- NiAgIn [P6_3/mmc]: DFT-PBEsol atomic volume 16.2 Å³/atom
- Pt2NiAg2Cu7 [Pmmm], -2.4% biaxial strain in the (001) plane: EAM (force field) atomic volume 12.7 Å³/atom
- MgCo6Ge6 [P6/mmm]: SevenNet-l3i5 (machine-learned potential) atomic volume 13.2 Å³/atom [experimental value: volume = 13.27 Å³/atom (diffraction)]
- BiSbSeTe2 [R3m]: DFT (LDA) atomic volume 30.3 Å³/atom
- LaPt2GeAs [Pmm2]: PET-MAD-S 1.6 (machine-learned potential) atomic volume 19.6 Å³/atom
- ordered Ga0.5Al0.5N [P3m1], P3m1 configuration, 50% heteroatomic pairs: DFT-PBEsol atomic volume 10.9 Å³/atom
- BaCaZr2O6 [P4/mmm], at 3 GPa: DFT-PBE atomic volume 14.4 Å³/atom
- GeSiN2O [P2_1], (100) in-plane biaxial strain of +2%: DFT (LDA) atomic volume 13.0 Å³/atom
- BPTe4 [I222]: PBE+D3(BJ) atomic volume 27.9 Å³/atom
- La2RuAlO6 [P4/mmm]: PET-OMat-S (machine-learned potential) atomic volume 11.8 Å³/atom
- SiO2 [Pna2_1], +1.6% uniaxial strain parallel to [001]: non-SCC DFTB (tight binding) atomic volume 14.1 Å³/atom [experimental value: unstrained SiO2 (P3221): volume = 12.56 Å³/atom (diffraction)]
- AgCuAl2Se4 [I-4]: DFT-PBEsol atomic volume 22.7 Å³/atom
- L10 NiFe [P4/mmm], P = 3 GPa: EAM (force field) atomic volume 11.1 Å³/atom [experimental value: NiFe (P4/mmm) at ambient pressure: volume = 11.49 Å³/atom (diffraction)]
- ordered Ge1.5Sn1.5N4 [R-3m], (11-20) in-plane biaxial strain of +2%: DFT-PBEsol atomic volume 11.9 Å³/atom
- Na3VAs2Cl2 [Fmm2], P = 1 GPa: AM05 atomic volume 23.5 Å³/atom
- Al5As2Sb3 [I-4m2]: DFT-PBEsol atomic volume 26.7 Å³/atom
- BaSrZr2O6 [P4/mmm], +2.4% biaxial strain in the (001) plane: DFT-PBEsol atomic volume 15.0 Å³/atom
- GeSi2O6 [C2], +0.75% uniaxial strain along [001]: PET-OMAD-S (machine-learned potential) atomic volume 13.2 Å³/atom
- RuRh [P-6m2]: DFT-PBEsol atomic volume 13.4 Å³/atom
- KLaAl2As2 [Pm]: DFT-PBE atomic volume 32.1 Å³/atom
- ZrTiSe2Te2 [P2/m]: PBE+D3(BJ) atomic volume 24.6 Å³/atom
- Sb2Os2O7 [Fd-3m]: DFT-r2SCAN atomic volume 12.0 Å³/atom
- GaAlO3 [R-3]: DFT (LDA) atomic volume 8.9 Å³/atom
- ordered Hf0.75Zr0.25O2 [P-4m2]: MACE-MPA-0 (machine-learned potential) atomic volume 11.4 Å³/atom
- ordered Hf0.5Ti0.5O2 [Cm], (010) in-plane biaxial strain of +2%: MACE-MPA-0 (machine-learned potential) atomic volume 13.9 Å³/atom
- AuZnAl [F-43m]: MACE-MPA-0 (machine-learned potential) atomic volume 18.7 Å³/atom
- Ni2CuSn [Ama2], (001) in-plane biaxial strain of +2.4%: PET-MAD-S 1.6 (machine-learned potential) atomic volume 13.3 Å³/atom [experimental value: unstrained Ni2CuSn (Fm-3m): volume = 13.05 Å³/atom (diffraction)]
- Ta4WZrC6 [P3m1]: PET-OMAD-S (machine-learned potential) atomic volume 11.1 Å³/atom
- rock-salt AgBr: AM05 atomic volume 23.5 Å³/atom [experimental value: volume = 24.07 Å³/atom (diffraction)]
- PtNi2GeSi2 [Pmm2], P = 16 GPa: DFT-r2SCAN atomic volume 12.1 Å³/atom
- ordered Sn0.125Ge0.875 [Pmm2], (001) in-plane biaxial strain of +0.8%: DFT-PBE atomic volume 25.7 Å³/atom
- ordered Sc0.6In0.4N [I4/mmm]: DFT-r2SCAN atomic volume 11.9 Å³/atom